* anti-NiAs-type niobium nitride, under uniaxial strain of -0.8% in the [0001] direction: GGA-PBEsol electronic DOS in a window of about ±0.2 eV centered on the Fermi energy 0.208 states/eV per atom, Fermi-surface average of v_F 4.878 10⁵ m/s, unscreened plasma energy averaged over polarisation directions 3.610 eV, unscreened plasma energy in the basal plane 3.372 eV, bare c-axis plasma frequency ω_p,c 4.042 eV, orientationally averaged ρλ figure of merit 19.67 10⁻¹⁶ Ω m² [experimental value: NbN (Fm-3m): plasma energy 7.17 eV (film, 295 K, Drude-Lorentz fit to published optical spectra), plasma energy 8.89 eV (film, Drude-Lorentz fit to a published dielectric function)]
* ScCo3B2 (space group P6/mmm), under uniaxial strain of +2% in the [11-20] direction: r²SCAN+rVV10 electronic DOS in a window of about ±0.2 eV centered on the Fermi energy 0.506 states/eV per atom, strain energy 3.694 meV atom⁻¹, uniaxial stress σ (positive in tension) 5.889 GPa
* Cd2PbZnSTe3 (space group Amm2), in the Cd2HgZnSTe3 lattice: r²SCAN electronic DOS in a window of about ±0.2 eV centered on the Fermi energy 0.236 states/eV per atom
* D022 VNi3 (space group I4/mmm), +0.75% equibiaxial strain in (001): GGA-PBEsol electronic DOS in a window of about ±0.2 eV centered on the Fermi energy 0.658 states/eV per atom, Fermi-surface average of v_F 2.719 10⁵ m/s, strain energy 1.259 meV atom⁻¹, average in-plane stress (σ_xx + σ_yy)/2 (tensile > 0) 2.509 GPa
* Hf3SSe3Te2 (space group P3m1): LDA electronic DOS in a window of about ±0.2 eV centered on the Fermi energy 0.249 states/eV per atom
* Sc4N2SbTe (space group P-6m2): HSE electronic DOS in a window of about ±0.2 eV centered on the Fermi energy 0.524 states/eV per atom
* HfMo5Ge2 (space group P-4m2): MS-B86bl electronic DOS in a window of about ±0.2 eV centered on the Fermi energy 0.465 states/eV per atom
* La2PdCu (space group P4/mmm): GGA-PBEsol electronic DOS in a window of about ±0.2 eV centered on the Fermi energy 1.025 states/eV per atom, Fermi-surface average of v_F 3.893 10⁵ m/s, Voigt–Reuss–Hill shear modulus 14.38 GPa, E_VRH 40.21 GPa, C11 88.62 GPa, C12 58.01 GPa
* Ti2VC (space group P63/mmc): LDA (VWN) electronic DOS in a window of about ±0.2 eV centered on the Fermi energy 1.128 states/eV per atom
* ordered Sn0.25Ge0.125Si0.625 (space group P3m1): r²SCAN-L electronic DOS in a window of about ±0.2 eV centered on the Fermi energy 0.052 states/eV per atom
* ordered Ba0.5Sr0.5 (space group Cmmm): HSE electronic DOS in a window of about ±0.2 eV centered on the Fermi energy 0.987 states/eV per atom, Fermi-surface average of v_F 3.058 10⁵ m/s
* ScCd2 (space group P6/mmm): r²SCAN electronic DOS in a window of about ±0.2 eV centered on the Fermi energy 0.728 states/eV per atom, Fermi-surface average of v_F 5.044 10⁵ m/s, Voigt–Reuss–Hill shear modulus 39.03 GPa, E_VRH 98.71 GPa, C11 143.9 GPa, C12 50.32 GPa
* Y2CuZnAs2O2 (space group P-4m2), +2.4% biaxial strain in the (110) plane, other dimensions held: r²SCAN+D3(BJ) electronic DOS in a window of about ±0.2 eV centered on the Fermi energy 0.178 states/eV per atom, strain energy 11.32 meV atom⁻¹, average in-plane stress (σ_xx + σ_yy)/2 (tensile > 0) 4.311 GPa
* CrCoNi2 (space group P4/mmm), in the CrCoPt2 lattice: HISS (remark: doubtful: it relaxed to a cell whose proportions differ from the given one's by over 8%) electronic DOS in a window of about ±0.2 eV centered on the Fermi energy 0.243 states/eV per atom, electron spin polarization in an energy window around E_F -29.89 %, max. atomic spin moment m_s 4.048 Bohr magnetons
* Ga4AlNAs4 (space group R3m): r²SCAN electronic DOS in a window of about ±0.2 eV centered on the Fermi energy 0.052 states/eV per atom
* Sn5GeSi3C (space group Cm), -1.5% equibiaxial strain in (001): HSE12 electronic DOS in a window of about ±0.2 eV centered on the Fermi energy 0.015 states/eV per atom, strain energy 4.798 meV atom⁻¹, average in-plane stress (σ_xx + σ_yy)/2 (tensile > 0) -2.102 GPa
* CrAl2 (space group P6/mmm): LDA electronic DOS in a window of about ±0.2 eV centered on the Fermi energy 0.704 states/eV per atom, Fermi-surface average of v_F 2.494 10⁵ m/s
* SrHfIr2Al (space group I-4m2): r²SCAN electronic DOS in a window of about ±0.2 eV centered on the Fermi energy 0.506 states/eV per atom, unscreened plasma energy averaged over polarisation directions 3.658 eV, unscreened plasma energy in the basal plane 3.584 eV, bare c-axis plasma frequency ω_p,c 3.801 eV, orientationally averaged ρλ figure of merit 17.97 10⁻¹⁶ Ω m², product of resistivity and electron mean free path in the ab plane 19.37 10⁻¹⁶ Ω m²
* Be2Pb3S3Se2 (space group R-3m): LDA electronic DOS in a window of about ±0.2 eV centered on the Fermi energy 0.103 states/eV per atom
* Mo2Ru (space group P-3m1): HSE12 electronic DOS in a window of about ±0.2 eV centered on the Fermi energy 0.717 states/eV per atom
* Nb5Al (space group Cmmm): vdW-DF-cx electronic DOS in a window of about ±0.2 eV centered on the Fermi energy 0.906 states/eV per atom
* AgGeBi (space group P3m1), in the AuGeBi lattice: HSE electronic DOS in a window of about ±0.2 eV centered on the Fermi energy 0.346 states/eV per atom, Fermi-surface average of v_F 9.224 10⁵ m/s
* Ti5NbC3 (space group P31m): GGA-PBEsol electronic DOS in a window of about ±0.2 eV centered on the Fermi energy 0.862 states/eV per atom
* Mg2ZrIn (space group P4/mmm): optB88-vdW electronic DOS in a window of about ±0.2 eV centered on the Fermi energy 0.711 states/eV per atom